Formula	Space group	System	Method	Remark	Result	lab value
Y₂Pd₂O₅	P4₂/m, no. 84	-	PBEsol	-	m_h* (harmonic average over directions) 2.916 mₑ; Voigt–Reuss–Hill shear modulus 50.86 GPa; Young's modulus (Voigt–Reuss–Hill average) 137.8 GPa; elastic stiffness coefficient c11 229.4 GPa; elastic stiffness coefficient c12 110.3 GPa	-
In6S7	P21/m	+1.5% biaxial strain in the (001) plane	PBEsol	-	energy relative to the unstrained structure 2.464 meV per atom; average in-plane stress (tensile positive) 1.175 GPa	-
Zr₂Ru₆C	Fm-3m, no. 225	-	mBEEF	-	reflectivity at 589 nm 47.94 %; n(589 nm) 3.997; extinction coefficient at 589 nm 2.397; n(193 nm) 1.546; extinction coefficient at 193 nm 2.780	-
Y2Li2In	P4/mbm	-	HSE06	doubtful: it includes the strain energy of another functional's geometry	formation energy -0.18 eV per atom	-
NbWGe₂Si₂	C2/m, no. 12	(001) plane strained biaxially by -0.8%	r2SCAN	-	theoretical VBM–CBM gap 0.00 eV	-
Ag₂In₂SnSb	R3m, no. 160	-	PBEsol	-	bulk modulus K 64 GPa	-
K2NiF4-type dibarium stannate	-	-	r2SCAN	-	optical absorption threshold at 10 per micron 4.607 eV; reflectivity at 589 nm 11.85 %; n(589 nm) 2.050; extinction coefficient at 589 nm 0.000; n(193 nm) 2.516; extinction coefficient at 193 nm 0.739	-
AgCu₂O₄	Imma, no. 74	-	rSCAN	-	density of electronic states g(E) within roughly 0.4 eV on either side of the Fermi level 0.435 states/eV per atom	-
TaIr	Pmma	-	r2SCAN	-	average volume per atom 15.8 Å3/atom	volume 15.47 Å³/atom (diffraction)
Sc2RuPd	Fm-3m	on the lattice of Sc2RuNi	HLE17	-	theoretical VBM–CBM gap 0.00 eV	-
VRh₃	Pm-3m, no. 221	(001) plane strained biaxially by -1.6%	HSE06	-	average Fermi velocity 7.410 10⁵ m/s	-
NiFe2Se4	C2/m	-1.5% biaxial strain in the (001) plane	r2SCAN	doubtful	lattice constant c 6.276 Å; calculated density 6.647 g/cc; average nearest-neighbor distance 2.452 Å; minimum first-shell coordination distance d_min of Fe 2.427 Å; maximum first-shell bond length around iron 3.015 Å	-
Ga4AlAs3Sb2	Imm2	at 1 GPa	LAK	-	m_h* (harmonic average over directions) 0.156 mₑ	-
AlB2-type CrB2	P6/mmm	+2% biaxial strain in the (0001) plane	r2SCAN	-	density of electronic states g(E) within roughly 0.2 eV on either side of the Fermi level 0.302 states/eV per atom; average Fermi velocity 4.432 10⁵ m/s; spin polarization around the Fermi energy 59.07 %; maximum atom-resolved spin moment 2.045 μ_B	unstrained CrB2 (hexagonal C32 (AlB2-type), P6/mmm): ordered moment 0.5 μB (single crystal, for Cr, neutron scattering)
Pd₉NiAg₂	P4/mmm, no. 123	(001) plane strained biaxially by -1%	PBEsol+SOC	-	theoretical VBM–CBM gap 0.00 eV	-
C₈H₆I₄	P-1, no. 2	-	r2SCAN+D3(BJ)	doubtful	m_e* 5.31 mₑ	-